{"compound": "Ca1 Ni2 O4", "space_group": "I4_1/a, no. 88", "system": "+2.4% biaxial strain in the (001) plane", "method": "PBEsol", "largest spin moment on one atom [μB]": 0.653, "energy relative to the unstrained cell [meV/atom]": 7.006, "mean in-plane stress, positive in tension [GPa]": 4.366}
{"compound": "C5 Si6", "space_group": "C2/m, no. 12", "method": "PBEsol", "mean distance from the Si site to its 5 nearest neighbours [Å]": 2.041}
{"compound": "Al1 Ga1 N10 Sc8", "space_group": "R-3m, no. 166", "method": "HSE06", "calculated band gap [eV]": 1.10}
{"compound": "Co12 Ta1 Ti3", "space_group": "R-3m, no. 166", "method": "r2SCAN", "density of states within about 0.4 eV of the Fermi level [states/eV per atom]": 0.966}
{"compound": "tetragonal rutile tin dioxide", "system": "+1% biaxial strain in the (001) plane", "method": "rigid-ion Morse (force field)", "volume [Å³ per atom]": 12.1, "measured": "unstrained SnO2 (P42/mnm): volume = 11.91 Å³/atom (diffraction)"}
{"compound": "Ca2 Hf1 O6 Zr1", "space_group": "Fm-3m, no. 225", "system": "on the lattice of Sr2ZrHfO6", "method": "r2SCAN", "remark": "doubtful", "hole mass (harmonic mean over directions) [m_e]": 1.305}
{"compound": "epsilon-Ag3Sn", "space_group": "Pmmn", "system": "+2.25% uniaxial strain along [100]", "method": "revPBE+D3(BJ)", "density of states within about 0.2 eV of the Fermi level [states/eV per atom]": 0.279}
{"compound": "Ag1 Cu2 Ti1", "space_group": "Fm-3m, no. 225", "method": "PBE", "density [g/cm³]": 8.121, "mean distance to the nearest neighbour [Å]": 2.658, "lattice constant a [Å]": 6.139, "mean distance from the Cu site to its 8 nearest neighbours [Å]": 2.658}
{"compound": "Ge3 Ir4 Ni2", "space_group": "Amm2, no. 38", "method": "PET-OMat-S (machine-learned potential)", "shear modulus (Hill average) [GPa]": 40.65, "Young's modulus (Hill average) [GPa]": 114.7}
{"compound": "Si", "space_group": "P63/mmc", "method": "PET-OMAD-S (machine-learned potential)", "volume [Å³ per atom]": 14.0, "measured": "Si (Fd-3m): volume = 20.02 Å³/atom (diffraction)"}
{"compound": "aluminum niobate", "space_group": "P2_1, no. 4", "method": "PBEsol", "volume [Å³ per atom]": 9.8}
{"compound": "Ag4 Fe1 Ni3 O8", "space_group": "C2/m, no. 12", "method": "PBE+U", "energy of formation [eV per atom]": -0.93}
{"compound": "Li2CoTiO4", "space_group": "P2/m", "method": "r2SCAN", "net moment [μB per atom]": 0.37}
{"compound": "B1 vanadium carbide", "method": "r2SCAN", "energy of formation [eV per atom]": -0.57, "measured": "formation enthalpy = -101.7 kJ/mol (NaCl type, 298 K)"}
{"compound": "InNbC2", "space_group": "P63mc", "method": "MACE-MPA-0+D3(BJ) (machine-learned potential)", "remark": "without LO-TO splitting", "top optical phonon [cm⁻¹]": 504}
{"compound": "SnTiO3", "space_group": "Amm2", "system": "at 10 GPa", "method": "r2SCAN", "volume [Å³ per atom]": 11.7}
{"compound": "alpha-silicon nitride", "space_group": "P31c, no. 159", "system": "+0.8% uniaxial strain along [0001]", "method": "PBEsol", "hole mass (harmonic mean over directions) [m_e]": 1.429, "energy relative to the unstrained cell [meV/atom]": 0.765, "uniaxial stress, positive in tension [GPa]": 3.035}
{"compound": "Zr3Si3P8", "space_group": "P-6", "system": "at 10 GPa", "method": "PBEsol", "lattice constant a [Å]": 9.005, "lattice constant c [Å]": 3.341, "density [g/cm³]": 4.286, "mean distance to the nearest neighbour [Å]": 2.301, "shortest distance from P to its first shell of neighbours [Å]": 2.192, "longest distance from P to its first shell of neighbours [Å]": 2.664}
{"compound": "Cd2Zn2Se3Te", "space_group": "Pmm2", "system": "+3.6% shear strain between [001] and [010]", "method": "PET-MAD-S 1.6 (machine-learned potential)", "energy relative to the unstrained cell [meV/atom]": 2.918, "shear stress [GPa]": 0.953}
{"compound": "NaCo4Sb12", "space_group": "Im-3", "method": "r2SCAN+rVV10", "density of states within about 0.4 eV of the Fermi level [states/eV per atom]": 0.364}
{"compound": "Ge1 O4 Sn1", "space_group": "R-3m, no. 166", "method": "PBEsol", "remark": "doubtful", "hole mass (harmonic mean over directions) [m_e]": 3.804}
{"compound": "Co1 Cu1 P1 Sb1", "space_group": "P3m1, no. 156", "method": "RPBE", "volume [Å³ per atom]": 16.5}
{"compound": "Al2 Co1 Ni1", "space_group": "P4/mmm, no. 123", "system": "at 6 GPa", "method": "PBE", "density of states within about 0.2 eV of the Fermi level [states/eV per atom]": 0.576, "mean Fermi velocity [10⁵ m/s]": 3.687}
{"compound": "Sb2 Ta1 Zn1", "space_group": "R3m, no. 160", "method": "PET-OMAD-S (machine-learned potential)", "volume [Å³ per atom]": 28.8}
{"compound": "Cs6 S6 Sn1 Zn1", "space_group": "Cm, no. 8", "system": "+1.2% biaxial strain in the (100) plane", "method": "PBEsol", "mean electron mass [electron masses]": 0.41}
{"compound": "As1 Ga1 In1 P1", "space_group": "Pmm2, no. 25", "system": "+2.4% uniaxial strain along [010]", "method": "SevenNet-l3i5+D3(BJ) (machine-learned potential)", "energy relative to the unstrained cell [meV/atom]": 3.575, "uniaxial stress, positive in tension [GPa]": 1.979}
{"compound": "silver iodide-IV", "system": "+3% biaxial strain in the (001) plane", "method": "PBE+D3", "lowest optical phonon at the zone centre (negative if imaginary) [cm⁻¹]": -32.44}
{"compound": "Ge4 S1 Se2 Te1", "space_group": "Pm, no. 6", "method": "LDA", "hole mass (harmonic mean over directions) [m_e]": 0.518}
{"compound": "ScB5N6", "space_group": "R32", "system": "at 0.5 GPa", "method": "LDA", "mean electron mass [electron masses]": 0.66}
{"compound": "Fe7 Ni1", "space_group": "C2/m, no. 12", "system": "-2% biaxial strain in the (001) plane", "method": "LDA", "longest distance from Ni to its first shell of neighbours [Å]": 2.403, "strain normal to the (001) plane [%]": 1.331}
{"compound": "cupric oxide", "space_group": "P4_2/mmc, no. 131", "system": "at 4 GPa", "method": "PBE+D3(BJ)", "calculated band gap [eV]": 0.00}
{"compound": "PbSi2C3", "space_group": "Imm2", "system": "+2.4% uniaxial strain along [010]", "method": "PBE", "longest distance from C to its first shell of neighbours [Å]": 1.947, "mean transverse strain [%]": -0.430}